Calculated properties

GW (G₀W₀@r²SCAN) predicts that Ca2Hf3O8 in C2/m has a computed band gap of 6.41 eV.
PBEsol gives the (110) surface of SrAuAs in I41md (4.6 Å film) (remark: doubtful: the gap is so narrow that the bands may be crossed or inverted) a computed band gap of 0.04 eV.
N12-SX predicts that the (100) surface of tetragonal SrCuSeF in P4/nmm (8.0 Å film) has a computed band gap of 2.20 eV. Experimentally, SrCuSeF (P4/nmm) has a band gap of 2.8 eV (film, UV-vis-NIR optical transmission).
HSE06 gives the (100) surface of tetragonal HfZrAg in I4mm (6.4 Å film) a computed band gap of 0.00 eV.
SG4 predicts that tetragonal HfZr4C5 in I4/mmm has a computed band gap of 0.00 eV.
LDA predicts that the (100) surface of orthorhombic YB in Cmcm (7.0 Å film) has a computed band gap of 0.00 eV.
HSE06 gives monoclinic In3AlSb3As in Pm a computed band gap of 0.19 eV.
HSEsol predicts that the (100) surface of CaLa2ThN4 in I4/mmm (5.1 Å film) has a computed band gap of 1.80 eV.
TM gives the (110) surface of orthorhombic OsSi2 (osmium disilicide) in Cmce (9.5 Å film) a computed band gap of 0.00 eV. Experimentally, bulk OsSi2 (orthorhombic, Cmce) has a band gap of 1.4 eV.
PBEsol gives ZnGeAs2 in Ama2 a computed band gap of 0.00 eV. Experiment gives ZnGeAs2 (chalcopyrite, I-42d) a band gap of 1.15 eV (300 K).
HSE06 predicts that a (110) film of LaAu2 (about 8 Å thick, with Pt for the outermost Au) has a computed band gap of 0.00 eV.
HSE06 predicts that Mn3CoFe6Ni6 in I4mm has a computed band gap of 0.00 eV.
EV93 predicts that the (001) surface of monoclinic RbO3 (rubidium ozonide) in P21/c (3.7 Å film) has a computed band gap of 0.22 eV.
r2SCAN predicts that the (100) surface of V3Mo4 in I4/mmm (6.1 Å film) has a computed band gap of 0.00 eV.
HSE12s predicts that the (100) surface of tetragonal double perovskite strontium zinc tungstate (8.3 Å film) has a computed band gap of 4.00 eV.
HSE06 gives the (110) surface of monoclinic Sc8C2N3 in C2/m (5.5 Å film) a computed band gap of 0.00 eV.
HSE12s predicts that the (100) surface of HfMoN2 in Pnma (5.4 Å film) has a computed band gap of 0.00 eV.
HSE06 gives the (100) surface of In3Ga2Te3Se2 in I4/mmm (8.3 Å film) a computed band gap of 0.00 eV.
PBEsol gives the (100) surface of orthorhombic Co2Pd2Ni3 in Imm2 (5.1 Å film) a computed band gap of 0.00 eV.
HSE06 predicts that the (001) surface of tetragonal Tl2CdGeSe4 in I-42m (6.7 Å film) has a computed band gap of 0.60 eV. When bulk Tl2CdGeSe4 (I-42m) is measured, the band gap is 1.52 eV (polycrystal, 300 K, optical absorption).
HSE06 gives the (10-10) surface of Ti3Nb3GeSi2 in P-62m (17.7 Å film) a computed band gap of 0.00 eV.
HSE06 gives cubic CsBH4 (cesium tetrahydroborate) in F-43m a computed band gap of 6.92 eV.
HSE06 gives monoclinic Ni2GaP in P21/c a computed band gap of 0.00 eV.
LDA gives the (10-10) surface of VNiGa in P63/mmc (10.7 Å film) a computed band gap of 0.00 eV.
LDA gives the (100) surface of tetragonal CaCu9Cd2 in P4/mbm (4.1 Å film) a computed band gap of 0.00 eV.
B3LYP predicts that rhombohedral Cd2SSe in R3m has a computed band gap of 1.92 eV.
HSE06 gives the (001) surface of MgIn8 in I4/mmm (7.3 Å film) (remark: doubtful) a computed band gap of 0.36 eV.
r2SCAN predicts that MnRuNiAl in F-43m has a computed band gap of 0.00 eV.
SCAN+rVV10 predicts that CaCu2Si in R-3m has a computed band gap of 0.00 eV.
PBEsol gives monoclinic Lu2Zr2O7 in C2/m a computed band gap of 4.09 eV.
HSE06 predicts that rhombohedral In3ScO6 in R-3 has a computed band gap of 3.47 eV.
PBEsol gives the (11-20) surface of Li2Nb2Se3S in P3m1 (8.6 Å film) (remark: doubtful: the gap is so narrow that the bands may be crossed or inverted) a computed band gap of 0.13 eV.